{"compound": "C8Nb3Si5", "space_group": "P3m1", "method": "PET-OMAD-S (machine-learned potential)", "V/N [Å^3/atom]": 11.7}
{"compound": "CsNiO2", "space_group": "Cmcm", "system": "spins alternating (010) planes", "method": "PBEsol", "V/N [Å^3/atom]": 21.3}
{"compound": "Cu2PbSb2Sr", "space_group": "P-3m1", "method": "r2SCAN", "V/N [Å^3/atom]": 25.5}
{"compound": "Ca4Ir4Si3Ge", "space_group": "R3", "method": "LDA", "V/N [Å^3/atom]": 20.4}
{"compound": "Al5NbRh2", "space_group": "Cm", "method": "PBEsol", "V/N [Å^3/atom]": 14.9}
{"compound": "CoLaSn6", "space_group": "P4/mmm", "method": "PBEsol", "V/N [Å^3/atom]": 25.6}
{"compound": "C20H16Br4FeS8Se8", "space_group": "P-1", "system": "-2.4% biaxial strain in the (010) plane", "method": "rVV10", "remark": "doubtful: the cell isn't fully relaxed", "V/N [Å^3/atom]": 15.4}
{"compound": "AuCuPdSn", "space_group": "Ama2", "method": "PBEsol", "V/N [Å^3/atom]": 16.0}
{"compound": "CaH6MgSr", "space_group": "P3m1", "method": "PBEsol", "V/N [Å^3/atom]": 10.9}
{"compound": "ClFYb", "space_group": "P4/nmm", "system": "at 6 GPa", "method": "SCAN", "V/N [Å^3/atom]": 14.5}
{"compound": "MnCu2Ga", "space_group": "Fm-3m", "system": "started as Fm-3m", "method": "LDA", "V/N [Å^3/atom]": 12.1}
{"compound": "delafossite CuCoO2", "space_group": "R-3m", "method": "SevenNet-0 (machine-learned potential)", "V/N [Å^3/atom]": 11.2, "experiment": "volume = 10.05 Å³/atom (diffraction)"}
{"compound": "MoWO6", "space_group": "P4mm", "system": "-1% biaxial strain in the (001) plane", "method": "r2SCAN", "V/N [Å^3/atom]": 14.0}
{"compound": "H2Mg2O3", "space_group": "P-3m1", "method": "r2SCAN+D3(BJ)", "V/N [Å^3/atom]": 8.3}
{"compound": "MgLa2SnO6", "space_group": "R-3", "method": "r2SCAN", "V/N [Å^3/atom]": 12.9}
{"compound": "BaLaNO", "space_group": "R3m", "system": "-2.4% biaxial strain in the (0001) plane", "method": "PBEsol", "V/N [Å^3/atom]": 18.8}
{"compound": "Hf2KLaO6", "space_group": "Amm2", "method": "SCAN", "V/N [Å^3/atom]": 13.6}
{"compound": "MnP-type MoAs", "space_group": "Pnma", "system": "+1.5% uniaxial strain along [010]", "method": "r2SCAN+rVV10", "V/N [Å^3/atom]": 16.2}
{"compound": "TaW3C2N2", "space_group": "Cm", "method": "r2SCAN", "V/N [Å^3/atom]": 10.5}
{"compound": "Co4NiSi9W", "space_group": "R3m", "method": "MACE-MPA-0 (machine-learned potential)", "V/N [Å^3/atom]": 13.4}
{"compound": "As4In7N2P", "space_group": "Imm2", "system": "at 1.5 GPa", "method": "r2SCAN", "V/N [Å^3/atom]": 23.3}
{"compound": "ScV2", "space_group": "P6/mmm", "method": "CHGNet 0.3.0 (machine-learned potential)", "V/N [Å^3/atom]": 17.0}
{"compound": "MgCdHg4Zn2Te8", "space_group": "Cm", "method": "r2SCAN", "V/N [Å^3/atom]": 33.5}
{"compound": "lanthanum yttriate (LaYO3)", "space_group": "Pm-3m", "method": "HSE06", "V/N [Å^3/atom]": 15.7}
{"compound": "Cu2SnTe3", "space_group": "Imm2", "method": "optB88-vdW", "V/N [Å^3/atom]": 30.5}
{"compound": "BiOS2Sb", "space_group": "P4/nmm", "method": "r2SCAN+rVV10", "V/N [Å^3/atom]": 20.7}
{"compound": "Na5HF4", "space_group": "C2/m", "system": "-0.5% biaxial strain in the (010) plane", "method": "HSE06", "V/N [Å^3/atom]": 12.6}
{"compound": "Cu4GaMg3", "space_group": "I4/mmm", "method": "PBEsol", "V/N [Å^3/atom]": 14.3}
{"compound": "RuO2", "space_group": "P42/mnm", "method": "SevenNet-l3i5 (machine-learned potential)", "V/N [Å^3/atom]": 10.8, "experiment": "volume = 10.46 Å³/atom (diffraction)"}
{"compound": "Pb2S5Se2Zn5", "space_group": "R3m", "method": "r2SCAN", "V/N [Å^3/atom]": 24.1}
{"compound": "NbS4Se4W3", "space_group": "P-6m2", "method": "rev-vdW-DF2", "V/N [Å^3/atom]": 19.5}
{"compound": "Co2PdSn2", "space_group": "Pmma", "method": "PBEsol", "V/N [Å^3/atom]": 15.4}